Computed values

| Compound | Symmetry | observed | Method | Result |
|---|---|---|---|---|
| NiLaSi2 | Cmcm | Debye temperature 451 K (calorimetric, low-temperature heat capacity) | r²SCAN | frequency of the highest phonon mode 359 1/cm; mean vibrational frequency 209 1/cm; Debye temperature ΘD based on the mean phonon frequency ⟨ω⟩ 401 K; largest gap in the phonon spectrum 13 1/cm; zero-point energy 38.9 meV/atom; specific isochoric heat capacity cv at T = 298 K 0.358 J/g·K |
| ZnHoCsTe3 | Cmcm | - | r2SCAN+rVV10 | rms displacement of Cs along the a axis at 298 K 0.144 Å; r.m.s. amplitude of vibration of cesium parallel to the b axis at 298 K 0.141 Å; root mean square atomic displacement (Cs, ∥ c, 298 K) 0.183 Å; rms displacement of Ho along the a axis at 298 K 0.102 Å; r.m.s. amplitude of vibration of holmium parallel to the b axis at 298 K 0.132 Å; root mean square atomic displacement (Ho, ∥ c, 298 K) 0.104 Å |